First-principles data

Ge2Sn5Si (Cmm2), +3% (001) biaxial strain
functional: r2SCAN
longest distance from Si to its first shell of neighbours: 2.658 Å
strain normal to the (001) plane: -3.007 %

ZrCr2Mn (F-43m)
functional: HISS
remark: without LO-TO splitting
highest zone-center phonon frequency: 280 cm⁻¹

Sr2SbSnAs (P2_1/m)
functional: evGW@r2SCAN
calculated smallest direct gap: 1.389 eV

lutetium platinum boride LuPt3B (P4mm)
functional: r2SCAN
resistivity times mean free path, ρλ (along c): 18.60 10⁻¹⁶ Ω m²

WMoIrCo (Pmmm), +2.4% biaxial strain in the (001) plane
functional: PBEsol
lowest optical phonon at the zone centre (negative if imaginary): 115.3 cm⁻¹

zinc-blende AlN, uniaxially strained by +1.5% along [001]
functional: PBEsol
volume: 10.5 Å³ per atom
expt.: unstrained AlN (P63mc): volume 10.43 Å³/atom (diffraction)

IrCu4Al3 (P3m1)
functional: PBEsol
lowest optical phonon at the zone centre (negative if imaginary): 42.66 cm⁻¹
resistivity from phonons at 300 K (in the basal plane): 15.42 μΩ cm
resistivity from phonons at 300 K (along c): 16.79 μΩ cm
electron-phonon coupling constant λ: 0.346
electrons' mean free path at 300 K: 8.860 nm

AgCuSn4 intermetallic (P4/mmm)
functional: r2SCAN
formation energy: 0.11 eV per atom

NbNi3 intermetallic (Pm-3m)
functional: LDA+SOC
net magnetic moment: 0.00 μB per atom

LaCu2Al3 intermetallic (P6/mmm)
functional: r2SCAN
density of states within about 0.2 eV of the Fermi level: 0.280 states/eV per atom

GdNi4In intermetallic (F-43m)
functional: PBEsol+SOC
net magnetic moment: 1.15 μB per atom
expt.: saturation moment per atom 1.15 μB (powder, 2 K, SQUID magnetometry)

barium bismuth selenide Ba3Bi2Se6 (R-3m), with the lattice vectors of Sr3Bi2Se6
functional: HSE06
calculated smallest direct gap: 1.055 eV